DFT results

UCs₂S₄ (No. 139) by GAM → energy of formation -1.16 eV per atom
Zr4Cu (C2/m) by PET-OMAD-S (machine-learned potential) (remark: without LO-TO splitting) → top optical phonon 186 cm⁻¹
HfTaAl (P63/mmc), on the lattice of TiTaAl by mBEEF → density of states within about 0.2 eV of the Fermi level 0.359 states/eV per atom
TaVAl6 (Cmmm), -2% biaxial strain in the (010) plane by PBEsol → calculated band gap 0.00 eV
NiLaO₆Br (No. 149), spiral magnetic structure, 120° turn angle by r²SCAN → largest spin moment on one atom 1.642 μB, energy relative to the parallel start -6.171 meV per Ni atom
Ni₃FeCo₂ (No. 123) by PBEsol (remark: without LO-TO splitting) → top optical phonon 280 cm⁻¹
GaNi₇As₂ (No. 139), (001)-plane biaxial strain: +1% by mBEEF → density of states within about 0.2 eV of the Fermi level 0.446 states/eV per atom
chalcopyrite CdSnP2 (I-42d), +3% biaxial strain in the (001) plane by PBEsol (remark: doubtful: the gap is so narrow that the bands may be crossed or inverted) → calculated smallest direct gap 0.138 eV [observed: unstrained CdSnP2 (I-42d): band gap = 1.2 eV]
KCN (No. 9) by DD-PBE0 → calculated smallest direct gap 10.24 eV, median energy of the optical transitions 15.10 eV
Ti₂VC₂ (No. 194) by MACE-MPA-0 (machine-learned potential) → lowest optical phonon at the zone centre (negative if imaginary) -62.37 cm⁻¹
Cu₂Cr₂SbS₆ (No. 12), parallel spin configuration by HSEsol → largest spin moment on one atom 2.666 μB
IrGe (No. 62) by SCAN (remark: doubtful: it includes the strain energy of another functional's geometry) → energy of formation -0.38 eV per atom [observed: formation enthalpy = -66.21 kJ/mol (direct synthesis calorimetry)]
W₂NiCoP₄ (No. 164), pressurized to 3 GPa by LDA (VWN) → density of states within about 0.2 eV of the Fermi level 0.321 states/eV per atom
CdAg₂SiSTe₃ (No. 1), ordered, space group P1, 50% unlike pairs by HSE06 → calculated band gap 1.01 eV
LaCoNiGa5 (C2/m) by SevenNet-0 (machine-learned potential) → bulk modulus 88 GPa
In₂CoFe₄ (No. 166), uniaxial [0001] strain of -1.5% by PBEsol → volume 13.3 Å³ per atom
Zr₂C₃ (No. 63) by r²SCAN → volume 11.9 Å³ per atom
Ni₅Co₃B₈ (No. 8) by r²SCAN → volume 7.8 Å³ per atom
CO₂ (No. 136), P41212 before optimization by HSE06+D3 (remark: doubtful: two programs disagree under rVV10) → volume 15.1 Å³ per atom [observed: CO2 (Pa-3): volume = 14.82 Å³/atom (150 K, diffraction)]
Zr₃Se (No. 63) by optB88-vdW (remark: doubtful: it includes the strain energy of another functional's geometry) → energy of formation -0.71 eV per atom
Au₂CaGeS₂Se₂ (No. 5), (100)-plane biaxial strain: +2.4% by PBE0 → calculated smallest direct gap 2.660 eV
Ni₂RhMo (No. 123) by PET-OMat-S (machine-learned potential) → energy of formation -0.05 eV per atom
C₄H₁₀N₂O₄ (No. 19) by r2SCAN+D3(BJ) → volume 7.7 Å³ per atom [observed: volume = 8.11 Å³/atom (diffraction)]
In₃MgCo (No. 221) by HSE06 → calculated band gap 0.00 eV
Al₂NaLiSe₄ (No. 121) by r²SCAN → energy of formation -1.19 eV per atom
thortveitite-type Mn₂As₂O₇, FM spin arrangement by optPBE-vdW → largest spin moment on one atom 4.488 μB
Ag₁₄RuCo (No. 65) by PBEsol → net moment 0.10 μB per atom
La3GeN2 (I4/mmm) by PET-OMat-S (machine-learned potential) → lowest optical phonon at the zone centre (negative if imaginary) 59.37 cm⁻¹
W3VCrN5 (R3m) by r²SCAN (remark: not the ground state) → net moment 0.48 μB per atom
CoPt2Ni9 (P-3m1), -1% biaxial strain in the (0001) plane by r²SCAN → net moment 0.81 μB per atom
TiKCs₂F₆ (No. 225) by r²SCAN → lattice constant a 9.094 Å, density 4.122 g/cm³, mean distance to the nearest neighbour 2.290 Å [observed: a = 9.12 Å (cubic elpasolite)]
C₄H₆I₂N₂Zn (No. 63), pressurized to 8 GPa by MACE-MPA-0+D3(BJ) (machine-learned potential) (remark: doubtful: it relaxed to a cell whose proportions differ from the given one's by over 8%) → volume 12.1 Å³ per atom [observed: C4H6I2N2Zn (Cmcm) at ambient pressure: volume = 17.37 Å³/atom (220 K, diffraction)]